DFT results

When InGdPtGe₂ [I4̄m2] is calculated with GGA-PBEsol, the single-crystal elastic constant C44 is -0.70 GPa and the largest local spin magnetic moment μ_spin is 6.931 μB. We ran PET-OMat-S (machine-learned potential) on B₂NP [P4̄m2] and found that its single-crystal elastic constant C44 is 226.6 GPa, its Poisson's ratio ν_H in the Hill approximation is 0.164, its calculated Vickers hardness (empirical relation) is 29.50 GPa, its longitudinal acoustic velocity (polycrystalline average) is 12.41 km s⁻¹, its transverse sound velocity v_t of the polycrystalline aggregate is 7.874 km s⁻¹ and its Debye temperature Θ_D from the average sound velocity is 1250 K. We ran PET-OMat-S (machine-learned potential) on LaYCu₂ [P4/mmm] and found that its single-crystal elastic constant C44 is 23.82 GPa, its Poisson's ratio ν_H in the Hill approximation is 0.326, its longitudinal acoustic velocity (polycrystalline average) is 3.781 km s⁻¹, its transverse sound velocity v_t of the polycrystalline aggregate is 1.921 km s⁻¹ and its Debye temperature Θ_D from the average sound velocity is 226.8 K. When Zr2MoC2N [P-3m1] is calculated with PET-OMAD-S (machine-learned potential), the single-crystal elastic constant C44 is 192.5 GPa, the Poisson's ratio ν_H in the Hill approximation is 0.246, the longitudinal acoustic velocity (polycrystalline average) is 7.815 km s⁻¹, the transverse sound velocity v_t of the polycrystalline aggregate is 4.536 km s⁻¹ and the Debye temperature Θ_D from the average sound velocity is 664.5 K. We ran PET-OMAD-S (machine-learned potential) on BaCa₄Cd [P4/mmm] and found that its single-crystal elastic constant C44 is 14.26 GPa, its Poisson's ratio ν_H in the Hill approximation is 0.255, its longitudinal acoustic velocity (polycrystalline average) is 3.304 km s⁻¹, its transverse sound velocity v_t of the polycrystalline aggregate is 1.895 km s⁻¹ and its Debye temperature Θ_D from the average sound velocity is 185.7 K. We ran PET-OMAD-S (machine-learned potential) on Au₂In₂SnSb [R3m] and found that its single-crystal elastic constant C44 is 7.39 GPa, its Poisson's ratio ν_H in the Hill approximation is 0.453, its longitudinal acoustic velocity (polycrystalline average) is 2.812 km s⁻¹, its transverse sound velocity v_t of the polycrystalline aggregate is 0.829 km s⁻¹ and its Debye temperature Θ_D from the average sound velocity is 97.04 K. When ZrV₂N₃ [R32] is calculated with MACE-MPA-0 (machine-learned potential), the single-crystal elastic constant C44 is 99.03 GPa, the Poisson's ratio ν_H in the Hill approximation is 0.283, the longitudinal acoustic velocity (polycrystalline average) is 7.679 km s⁻¹, the transverse sound velocity v_t of the polycrystalline aggregate is 4.224 km s⁻¹ and the Debye temperature Θ_D from the average sound velocity is 654.8 K. We ran GGA-PBEsol on NbRhCo₄ [F4̄3m] and found that its single-crystal elastic constant C44 is 100.9 GPa, its ω_max(Γ) of the simulation cell is 382.8 cm-1, its largest local spin magnetic moment μ_spin is 1.400 μB, its Poisson's ratio ν_H in the Hill approximation is 0.320, its longitudinal acoustic velocity (polycrystalline average) is 6.095 km s⁻¹ and its transverse sound velocity v_t of the polycrystalline aggregate is 3.137 km s⁻¹. We ran GGA-PBEsol on MgCd₃S₂Te₂ [P3m1] and found that its single-crystal elastic constant C44 is 11.70 GPa, its Poisson's ratio ν_H in the Hill approximation is 0.366, its longitudinal acoustic velocity (polycrystalline average) is 3.659 km s⁻¹, its transverse sound velocity v_t of the polycrystalline aggregate is 1.682 km s⁻¹ and its Debye temperature Θ_D from the average sound velocity is 184.0 K. When Al3P2As [I-4m2] is calculated with PET-OMat-S (machine-learned potential), the single-crystal elastic constant C44 is 56.46 GPa, the Poisson's ratio ν_H in the Hill approximation is 0.260, the calculated Vickers hardness (empirical relation) is 6.652 GPa, the longitudinal acoustic velocity (polycrystalline average) is 6.997 km s⁻¹, the transverse sound velocity v_t of the polycrystalline aggregate is 3.984 km s⁻¹ and the Debye temperature Θ_D from the average sound velocity is 472.5 K. We ran LDA on ZnHg3S4 [R3m] and found that its single-crystal elastic constant C44 is 16.88 GPa, its Poisson's ratio ν_H in the Hill approximation is 0.376, its longitudinal acoustic velocity (polycrystalline average) is 3.610 km s⁻¹, its transverse sound velocity v_t of the polycrystalline aggregate is 1.611 km s⁻¹ and its Debye temperature Θ_D from the average sound velocity is 189.9 K. We ran r²SCAN on Pd₂P [Fm3̄m] and found that its single-crystal elastic constant C44 is 41.98 GPa, its Poisson's ratio ν_H in the Hill approximation is 0.391, its longitudinal acoustic velocity (polycrystalline average) is 5.027 km s⁻¹, its transverse sound velocity v_t of the polycrystalline aggregate is 2.124 km s⁻¹ and its Debye temperature Θ_D from the average sound velocity is 287.5 K. When AgIn3As2S2 [P-4m2] is calculated with optPBE-vdW, the single-crystal elastic constant C44 is 21.76 GPa, the Poisson's ratio ν_H in the Hill approximation is 0.339, the longitudinal acoustic velocity (polycrystalline average) is 3.799 km s⁻¹, the transverse sound velocity v_t of the polycrystalline aggregate is 1.876 km s⁻¹ and the Debye temperature Θ_D from the average sound velocity is 206.9 K. We ran PET-OMAD-S (machine-learned potential) on Ti₃MoN₄ [P6̄m2] and found that its single-crystal elastic constant C44 is 169.7 GPa, its Poisson's ratio ν_H in the Hill approximation is 0.209, its longitudinal acoustic velocity (polycrystalline average) is 9.177 km s⁻¹, its transverse sound velocity v_t of the polycrystalline aggregate is 5.569 km s⁻¹ and its Debye temperature Θ_D from the average sound velocity is 865.5 K. We ran MACE-MPA-0 (machine-learned potential) on SnPtO₄ [I4₁md] and found that its single-crystal elastic constant C44 is 77.58 GPa, its Poisson's ratio ν_H in the Hill approximation is 0.324, its longitudinal acoustic velocity (polycrystalline average) is 5.551 km s⁻¹, its transverse sound velocity v_t of the polycrystalline aggregate is 2.835 km s⁻¹ and its Debye temperature Θ_D from the average sound velocity is 412.9 K. When Cu3PdNi4 [R-3m] is calculated with MACE-MPA-0 (machine-learned potential), the single-crystal elastic constant C44 is 58.86 GPa, the ω_max(Γ) of the simulation cell is 278.4 cm-1, the formation energy referenced to the R3̄m phases of PdNi and CuNi is -3.881 meV atom⁻¹, the Poisson's ratio ν_H in the Hill approximation is 0.309, the longitudinal acoustic velocity (polycrystalline average) is 5.294 km s⁻¹ and the transverse sound velocity v_t of the polycrystalline aggregate is 2.784 km s⁻¹. We ran PET-MAD-S 1.6 (machine-learned potential) on TiRu2Sb [P4/mmm] and found that its single-crystal elastic constant C44 is 64.74 GPa, its Poisson's ratio ν_H in the Hill approximation is 0.311, its longitudinal acoustic velocity (polycrystalline average) is 5.228 km s⁻¹, its transverse sound velocity v_t of the polycrystalline aggregate is 2.737 km s⁻¹ and its Debye temperature Θ_D from the average sound velocity is 365.8 K. When Sn₄TiS₄Se₆ [P3m1] is calculated with PET-OMAD-S+D3(BJ) (machine-learned potential), the single-crystal elastic constant C44 is 15.81 GPa and the Poisson's ratio ν_H in the Hill approximation is 0.265. We ran PET-OMat-S+D3(BJ) (machine-learned potential) on CuCNTe [R3m] and found that its single-crystal elastic constant C44 is 4.02 GPa, its Poisson's ratio ν_H in the Hill approximation is 0.385, its longitudinal acoustic velocity (polycrystalline average) is 3.804 km s⁻¹, its transverse sound velocity v_t of the polycrystalline aggregate is 1.643 km s⁻¹ and its Debye temperature Θ_D from the average sound velocity is 194.9 K. We ran PET-OMAD-S (machine-learned potential) on Mg₄AuAl [I422] and found that its single-crystal elastic constant C44 is 25.40 GPa, its Poisson's ratio ν_H in the Hill approximation is 0.342, its longitudinal acoustic velocity (polycrystalline average) is 4.313 km s⁻¹, its transverse sound velocity v_t of the polycrystalline aggregate is 2.112 km s⁻¹ and its Debye temperature Θ_D from the average sound velocity is 259.7 K. When Zr₃MoAu₂ [P4/mmm] is calculated with PET-OMat-S (machine-learned potential), the single-crystal elastic constant C44 is 36.05 GPa, the Poisson's ratio ν_H in the Hill approximation is 0.375, the longitudinal acoustic velocity (polycrystalline average) is 4.084 km s⁻¹, the transverse sound velocity v_t of the polycrystalline aggregate is 1.824 km s⁻¹ and the Debye temperature Θ_D from the average sound velocity is 227.0 K. We ran PET-OMAD-S (machine-learned potential) on KRhS₂ [P3̄m1] and found that its single-crystal elastic constant C44 is 30.05 GPa, its Poisson's ratio ν_H in the Hill approximation is 0.282, its longitudinal acoustic velocity (polycrystalline average) is 5.212 km s⁻¹, its transverse sound velocity v_t of the polycrystalline aggregate is 2.872 km s⁻¹ and its Debye temperature Θ_D from the average sound velocity is 352.6 K. When NaPbSeI [R3m] is calculated with PET-MAD-S 1.6 (machine-learned potential), the single-crystal elastic constant C44 is 16.61 GPa, the Poisson's ratio ν_H in the Hill approximation is 0.269, the longitudinal acoustic velocity (polycrystalline average) is 2.801 km s⁻¹, the transverse sound velocity v_t of the polycrystalline aggregate is 1.576 km s⁻¹ and the Debye temperature Θ_D from the average sound velocity is 164.7 K. When Rb₂In₂PbSn [P4mm] is calculated with LDA, the single-crystal elastic constant C44 is 7.98 GPa, the Poisson's ratio ν_H in the Hill approximation is 0.302, the longitudinal acoustic velocity (polycrystalline average) is 2.500 km s⁻¹, the transverse sound velocity v_t of the polycrystalline aggregate is 1.330 km s⁻¹ and the Debye temperature Θ_D from the average sound velocity is 136.8 K. We ran GGA-PBEsol on CuHg2GaS4 [I-4] and found that its single-crystal elastic constant C44 is 34.26 GPa, its Poisson's ratio ν_H in the Hill approximation is 0.349, its longitudinal acoustic velocity (polycrystalline average) is 4.039 km s⁻¹, its transverse sound velocity v_t of the polycrystalline aggregate is 1.947 km s⁻¹ and its Debye temperature Θ_D from the average sound velocity is 234.4 K. When GaAl₃P₃Sb [P3m1] is calculated with MACE-MPA-0 (machine-learned potential), the single-crystal elastic constant C44 is 33.58 GPa, the Poisson's ratio ν_H in the Hill approximation is 0.300, the calculated Vickers hardness (empirical relation) is 5.388 GPa, the longitudinal acoustic velocity (polycrystalline average) is 6.128 km s⁻¹, the transverse sound velocity v_t of the polycrystalline aggregate is 3.278 km s⁻¹ and the Debye temperature Θ_D from the average sound velocity is 384.2 K. When Ga₅P₃Sb₂ [R3m] is calculated with GGA-PBEsol, the single-crystal elastic constant C44 is 35.09 GPa, the Poisson's ratio ν_H in the Hill approximation is 0.259, the calculated Vickers hardness (empirical relation) is 5.748 GPa, the longitudinal acoustic velocity (polycrystalline average) is 4.902 km s⁻¹, the transverse sound velocity v_t of the polycrystalline aggregate is 2.794 km s⁻¹ and the Debye temperature Θ_D from the average sound velocity is 323.6 K. Experimentally, YZn (Pm-3m) at ambient pressure has a C44 of 47.3 GPa (single crystal, single-crystal measurement) and a Debye temperature of 306.8 K (single crystal, from elastic constants, single-crystal elastic constants). We ran GGA-PBEsol on B2 YZn [Pm-3m] (at 2 GPa) and found that its single-crystal elastic constant C44 is 50.63 GPa, its Poisson's ratio ν_H in the Hill approximation is 0.290, its longitudinal acoustic velocity (polycrystalline average) is 4.494 km s⁻¹, its transverse sound velocity v_t of the polycrystalline aggregate is 2.446 km s⁻¹ and its Debye temperature Θ_D from the average sound velocity is 293.6 K. We ran SevenNet-0 (machine-learned potential) on Zn₅S₄Te [I4̄m2] and found that its single-crystal elastic constant C44 is 30.28 GPa, its Poisson's ratio ν_H in the Hill approximation is 0.335, its longitudinal acoustic velocity (polycrystalline average) is 4.669 km s⁻¹, its transverse sound velocity v_t of the polycrystalline aggregate is 2.325 km s⁻¹ and its Debye temperature Θ_D from the average sound velocity is 277.4 K. When IrWO₄ [I4₁md] is calculated with MACE-MPA-0 (machine-learned potential), the single-crystal elastic constant C44 is 95.80 GPa, the Poisson's ratio ν_H in the Hill approximation is 0.356, the longitudinal acoustic velocity (polycrystalline average) is 5.636 km s⁻¹, the transverse sound velocity v_t of the polycrystalline aggregate is 2.663 km s⁻¹ and the Debye temperature Θ_D from the average sound velocity is 393.6 K. When RbAg5 [P6/mmm] is calculated with PET-MAD-S 1.6 (machine-learned potential), the single-crystal elastic constant C44 is 27.26 GPa, the Poisson's ratio ν_H in the Hill approximation is 0.313, the longitudinal acoustic velocity (polycrystalline average) is 3.216 km s⁻¹, the transverse sound velocity v_t of the polycrystalline aggregate is 1.677 km s⁻¹ and the Debye temperature Θ_D from the average sound velocity is 197.3 K. When TaMoInC [P6̄m2] is calculated with PET-MAD-S 1.6 (machine-learned potential), the single-crystal elastic constant C44 is 80.55 GPa, the Poisson's ratio ν_H in the Hill approximation is 0.306, the longitudinal acoustic velocity (polycrystalline average) is 4.739 km s⁻¹, the transverse sound velocity v_t of the polycrystalline aggregate is 2.507 km s⁻¹ and the Debye temperature Θ_D from the average sound velocity is 336.9 K.